Cu2ZnSiTe4 (space group I-4) by PET-OMat-S (machine-learned potential) → volume per atom 27.2 Å³ per atom
titanium molybdenum carbide Ti$_2$Mo$_2$C$_3$ (space group C2/m, monoclinic), +1.5% biaxial strain in the (001) plane by r2SCAN meta-GGA (remark: without LO-TO splitting) → ω$_{max}$(Γ) 720 cm^-1
yttrium tungsten nitride YWN$_3$ (space group R3c, rhombohedral) by r2SCAN meta-GGA (remark: without LO-TO splitting) → ω$_{max}$(Γ) 984 cm^-1
Rb$_2$CuAgZn$_2$Se$_4$ (space group C2/m, monoclinic), -2.4% uniaxial strain along [100], other dimensions held by r2SCAN meta-GGA → mean nearest-neighbour distance 2.625 Å, shortest bond length from Rb to its first coordination sphere 3.530 Å, longest Rb–X distance (X = first-shell neighbor) 4.492 Å
In$_2$GaP$_2$Sb (space group Cm, monoclinic) by HSE06 hybrid DFT → calculated minimum direct band gap 0.591 eV
intermetallic InLaCuGa$_2$ (space group I$\bar{4}$m2, tetragonal) by GGA-PBEsol → product of resistivity and electron mean free path in the ab plane 19.66 10⁻¹⁶ Ω m², ρ$_{0λ}$ along c 20.24 10⁻¹⁶ Ω m², Poisson's ratio ν$_H$ in the Hill approximation 0.253, polycrystalline P-wave velocity 4.439 km/s, S-wave velocity of the polycrystalline material 2.553 km/s, θ$_D$ from elastic constants 310.8 K
BaSrScNbO$_6$ (space group Cm, monoclinic), +1% biaxial strain in the (001) plane, other dimensions held by RS-DDH → calculated band gap 4.78 eV
BaCaSb (space group P4/nmm) by PET-OMat-S (machine-learned potential) → VRH shear modulus G 14.99 GPa, E$_{Hill}$ 38.13 GPa, single-crystal elastic constant C11 46.13 GPa, single-crystal elastic constant C12 18.34 GPa, single-crystal elastic constant C13 18.21 GPa, single-crystal elastic constant C33 49.32 GPa
yttrium indium gallium nitride Y$_2$In$_2$GaN$_5$ (space group R$\bar{3}$m, rhombohedral), -2.25% biaxial strain in the (10-10) plane by vdW-DF3-opt2 → calculated band gap 1.38 eV
Ba$_3$SiS$_4$O (space group R3m, rhombohedral) by GGA-PBEsol → volume per atom 27.0 Å³ per atom
CaZnSi (space group P4/nmm) by DFT-LDA → enthalpy of formation -0.51 eV/atom
intermetallic MgZnAl (space group F$\bar{4}$3m, cubic) by HSE06 hybrid DFT → enthalpy of formation 0.03 eV/atom
MgV2Cl6 (space group C2/m) by HISS (remark: not the ground state) → magnetization M 0.67 Bohr magnetons per atom
Ta4CuNiAl4 (space group Amm2) by GGA-PBEsol (remark: without LO-TO splitting) → ω$_{max}$(Γ) 353 cm^-1
V$_2$CSn (space group R$\bar{3}$m, rhombohedral) by SevenNet-0 (machine-learned potential) → volume per atom 13.4 Å³ per atom
intermetallic Au$_3$Ag$_2$In (space group P$\bar{6}$m2, hexagonal) by GGA-PBEsol → volume per atom 17.7 Å³ per atom
lead aluminum tantalum oxide Pb$_2$AlTaO$_6$ (space group Fm$\bar{3}$m, cubic), -3% biaxial strain in the (001) plane, other dimensions held by HSE06 hybrid DFT → calculated band gap 3.56 eV
lutetium niobium oxide Lu$_3$NbO$_7$ (space group Cmcm, orthorhombic), on the lattice of La3NbO7 by HSE06 hybrid DFT → calculated minimum direct band gap 4.321 eV; vs experiment: unstrained Lu3NbO7 (alloy, Fm-3m): band gap = 3.8 eV (absorption edge in optical transmission)
InAl$_2$PAs$_2$ (space group P3m1, trigonal) by r2SCAN meta-GGA → volume per atom 23.8 Å³ per atom
intermetallic BaCaZn$_2$In$_2$ (space group P$\bar{3}$m1, trigonal) by r2SCAN meta-GGA (remark: without LO-TO splitting) → ω$_{max}$(Γ) 195 cm^-1
BaPdAu2 (space group R-3m) by DFT-LDA → electronic density of states near the Fermi level (within about 0.2 eV) 0.519 states/eV per atom, average Fermi velocity 5.766 10⁵ m/s
Li2V2SeS5 (space group P1) by GGA-PBEsol (remark: doubtful: it relaxed to a cell whose proportions differ from the given one's by over 8%) → mean clamped-ion dielectric constant 7.826, long-wavelength refractive index n$_∞$ averaged over polarisation directions 2.797
D022 VNi3 (space group I4/mmm) by CHGNet 0.3.0 (machine-learned potential) → volume per atom 11.1 Å³ per atom; vs experiment: volume = 11.14 Å³/atom (diffraction)
strontium tin telluride Sr$_4$SnTe$_5$ (space group R$\bar{3}$m, rhombohedral) by DD-RSH-CAM → calculated band gap 2.17 eV
NbAl (space group Fd-3m), on the lattice of WAl by r2SCAN meta-GGA → mean nearest-neighbour distance 2.693 Å, average distance from the Nb site to its 8 nearest neighbors 2.693 Å
intermetallic ZrTiCu (space group Imma, orthorhombic) by vdW-DF2 → electronic density of states near the Fermi level (within about 0.2 eV) 1.657 states/eV per atom
Cd$_4$MgSe$_4$Te (space group Imm2, orthorhombic) by mBEEF → volume per atom 30.0 Å³ per atom
D019 Fe$_3$Ga, +0.8% biaxial strain in the (10-10) plane by r2SCAN meta-GGA → volume per atom 12.1 Å³ per atom; vs experiment: unstrained Fe3Ga (Pm-3m): volume = 12.45 Å³/atom (diffraction)
Pb$_3$CdS$_2$Se$_2$ (space group R3m, rhombohedral) by PET-OMAD-S (machine-learned potential) → volume per atom 25.4 Å³ per atom
A15 V3Sn (space group Pm-3n), -1% uniaxial strain along [110] by GGA-PBEsol (remark: without LO-TO splitting) → ω$_{max}$(Γ) 268 cm^-1
Ta$_2$VRu$_3$Co$_3$Pt$_3$ (space group P$\bar{1}$, triclinic) by HSEsol → volume per atom 13.1 Å³ per atom
Cd4Zn2SeS3Te2 (space group C2) by GGA-PBEsol → effective mass of electrons 0.08 m₀